DFT results

With GGA-PBEsol, we obtain for B2PAs (Pmc2_1, No. 26) (+2.4% biaxial strain in the (001) plane) a calculated direct gap Eg,dir of 0.879 eV.
Calculations on Ag2BaSe2 (I4_1/amd, No. 141) with HSE06 yield a density of 5.623 g/cm^3, an average nearest-neighbor distance ⟨dNN⟩ of 2.648 angstrom, a unit-cell parameter a of 6.647 angstrom, a lattice constant c of 13.66 angstrom and a mean distance between the selenium site and the 2 closest atoms of 2.495 angstrom.
Calculations on Cd6MgO7 (Imm2, No. 44) with LDA yield a volume per atom of 15.2 Å^3/atom.
As measured, NiGe (Pnma) has a volume of 13.40 Å³/atom (diffraction). With HSE06, we obtain for NiGe (P4/nmm, No. 129) a volume per atom of 12.9 Å^3/atom.
Calculations on HgMgGe2P4 (I-4, No. 82) with GGA-PBEsol (remark: doubtful) yield an ε(0) of 15.3.
Calculations on HgMgSe2 (P-4m2, No. 115) with TM yield a volume per atom of 27.5 Å^3/atom.
With r²SCAN, we obtain for CrAl3Ga (R-3m) an E_f of 0.00 eV per atom.
With r²SCAN, we obtain for Al2CuS3Br (Cm, No. 8) a calculated VBM–CBM gap of 2.18 eV.